First-principles data

| Formula | Space group | experiment | Theory | Result |
|---|---|---|---|---|
| LaSb | P4/mmm | LaSb (Fm-3m): volume 33.93 Å³/atom (diffraction) | r2SCAN | volume per atom 31.3 Å^3/atom |
| C7H6N4S | P-1 | - | DD-r²SCANH | calculated E_g 4.25 eV |